Simulation summary

formula & space group & system & observed & functional & remark & result \\
\hline
epsilon-indium monoselenide & P-6m2 & - & band gap = 1.31 eV (4 K, near-band-edge photoluminescence peak) & SCAN+rVV10 & - & computed largest spacing between adjacent energy levels near the Fermi level 0.652 eV; computed ε(lowest unoccupied) − ε(highest occupied) 0.652 eV \\
magnesium germanium phosphide & I-42d & Ag_Mg center, 25% Ag & undoped MgGeP2 (sphalerite, F-43m): band gap = 2.0 eV & r2SCAN & - & computed largest spacing between adjacent energy levels near the Fermi level 1.304 eV; computed ε(lowest unoccupied) − ε(highest occupied) 0.000 eV \\
LiBaInCl6 & P312 & Se substituting for Cl, 16.7% Se & - & TPSSh & doubtful & computed largest spacing between adjacent energy levels near the Fermi level 1.797 eV \\
Al3AsPSb & P3m1 & - & - & r2SCAN & - & computed largest spacing between adjacent energy levels near the Fermi level 0.779 eV; computed ε(lowest unoccupied) − ε(highest occupied) 0.779 eV \\